We ran HSE06 on a monoclinic Mg2AgInSe4(010) slab in Cm, monoclinic (6.4 Å thick layer) and found that its surface energy is 0.40 J/m^2. When iron substituting for iridium in monoclinic IrAg2Zn5 in C2/m, monoclinic (sublattice concentration 1/4) is calculated with HSE06 (remark: doubtful), the total spin magnetic moment of the cell is 2.496 Bohr magnetons. When CdI2-type SnSe2 is calculated with rev-vdW-DF2, the calculated band gap E_g is 0.30 eV. Experimentally, it has a band gap of 1.2 eV (300 K, optical absorption). When the (110) surface of FeNi5 in P4/mmm (10.4 Å film) is calculated with HSEsol (remark: doubtful: the cells may be in different spin or electronic states, so their differences needn't come from the stated change), the DOS within ~0.2 eV of E_F is 0.287 states/eV per atom and the spin polarisation in the vicinity of the Fermi level is -2.14 %. We ran r²SCAN+D3(BJ)-ATM on a tetragonal Li4OBr2(100) slab in I4/mmm, tetragonal (3.9 Å thick layer) and found that its ionization potential is 5.96 eV. When the (010) surface of PtNiGe2 in P21/m (3.6 Å film) is calculated with PET-OMat-S (machine-learned potential), the surface energy is 0.82 J/m^2. When a neutral interstitial nitrogen atom in orthorhombic Mo4C3Si in Pmm2, orthorhombic (relative to the pure elements, supercell of 32 atoms) is calculated with vdW-DF3-opt1 (remark: doubtful: it includes the strain energy of another functional's geometry), the defect formation enthalpy ΔH_f is 1.35 eV. We ran rev-vdW-DF2 on palladium substituting for aluminum (site 2 of 2) in D022 TiAl3 in I4/mmm, tetragonal (sublattice concentration 1/27) and found that its DOS within ~0.4 eV of E_F is 0.552 states/eV per atom. When an orthorhombic ScCrO3(001) slab in Pnma, orthorhombic (10.0 Å thick layer) is calculated with PBEsol (remark: not the ground state), the EA is 3.50 eV. When orthorhombic Mo10B5C in Cmme, orthorhombic (intermediate defect pair) is calculated with PBEsol, the DOS within ~0.4 eV of E_F is 0.541 states/eV per atom. When MnFe3Co4Ni8 in Pmm2 is calculated with HSEsol, the DOS within ~0.4 eV of E_F is 0.302 states/eV per atom, the spin polarisation in the vicinity of the Fermi level is -28.51 % and the maximum site-projected spin moment is 3.852 Bohr magnetons. We ran MACE-MPA-0 (machine-learned potential) on orthorhombic Ti3Pt2PdZn2Al in Amm2, orthorhombic (remark: without LO-TO splitting) and found that its highest-frequency Γ mode without LO–TO splitting is 322 cm^-1. We ran PBEsol on an orthorhombic IrF4(010) slab in Fdd2, orthorhombic (16.7 Å thick layer) and found that its surface energy is 0.61 J/m^2. When cubic TaTi3Rh4Cu16 in P-43m, cubic is calculated with PET-OMat-S (machine-learned potential), the incompressibility is 163 GPa. When a neutral Al vacancy (next to 9 Al, 2 La and 1 Rh) in LaRhAl11 in P-1 (26-atom cell, from the pure elements) is calculated with HSE06 (remark: doubtful: it includes the strain energy of another functional's geometry), the defect formation enthalpy ΔH_f is 0.60 eV. When the (110) surface of Ti2FePtSb2 in I-42d (4.3 Å film) is calculated with LDA, the EA is 4.11 eV. We ran HSE12 on hexagonal AgCu6In in P-6m2, hexagonal and found that its DOS within ~0.4 eV of E_F is 0.186 states/eV per atom. When substitutional germanium in hcp Co in P63/mmc, hexagonal (sublattice concentration 1/36) is calculated with LDA, the DOS within ~0.4 eV of E_F is 1.170 states/eV per atom, the spin polarisation in the vicinity of the Fermi level is -31.80 % and the maximum site-projected spin moment is 1.584 Bohr magnetons. When a neutral Li interstitial in Ba2MgF6 in P-3m1 (27-atom cell) is calculated with HSE06, the calculated max. energy gap near E_F is 9.534 eV and the calculated occupied-unoccupied gap is 0.000 eV. When the (100) surface of Li2ZnSiS4 in I-4 (13.8 Å film) is calculated with r²SCAN, the ionization potential is 6.54 eV. When a monoclinic Ba3Mg2As4(010) slab in C2/m, monoclinic (9.1 Å thick layer) is calculated with HSEsol, the calculated band gap E_g is 0.50 eV. We ran mBEEF on ruthenium substituting for iron in cubic TaFe4Rh in F-43m, cubic (sublattice concentration 1/16) (remark: doubtful: it includes the strain energy of another functional's geometry) and found that its substitution energy E_sub is 0.21 eV. When a trigonal Ag5Cu4(10-10) slab in P-3m1, trigonal (9.6 Å thick layer) is calculated with r²SCAN, the calculated band gap E_g is 0.00 eV. We ran PBEsol on a (001) film of Fe5Ni6Ge (about 10 Å thick (on the ordered crystal's own axes), with Co for the outermost Fe) and found that its mean nearest-neighbour distance is 2.416 Å, its separation of the outermost nuclei along the surface normal is 8.631 Å and its distance from a substituted site to the nearest host atom in the film is 2.379 Å. We ran r²SCAN+SOC on a tetragonal Y3Te2Se(110) slab in I4/mmm, tetragonal (11.8 Å thick layer) and found that its DOS within ~0.2 eV of E_F is 0.486 states/eV per atom. When a neutral Cd interstitial in Cd5ZnS3Te3 in Cm (36-atom cell) is calculated with LDA, the maximum site-projected spin moment is 0.001 Bohr magnetons. When a sheet of Mg2CoBr6 in P-31m (1 layer) is calculated with BEEF-vdW, the EA is 5.97 eV. When a tetragonal Ag4Zn5Al(110) slab in P4/mmm, tetragonal (3.9 Å thick layer) is calculated with LDA, the E_vac − E_F is 4.59 eV. When a neutral O interstitial in Cd6Se5Te in Pmm2 (24-atom cell) is calculated with HSE06, the calculated max. energy gap near E_F is 1.357 eV and the calculated occupied-unoccupied gap is 1.357 eV. We ran PBEsol on a tetragonal Mg5ZnO6(110) slab in P-4m2, tetragonal (4.0 Å thick layer) and found that its EA is 3.30 eV. We ran r²SCAN on the (010) surface of SnZnO2 in Pm (11.9 Å film) and found that its ionization potential is 4.50 eV. We ran r²SCAN on the (11-20) surface of Ga3AlAs3Sb in R3m (10.2 Å film) and found that its surface energy is 0.65 J/m^2.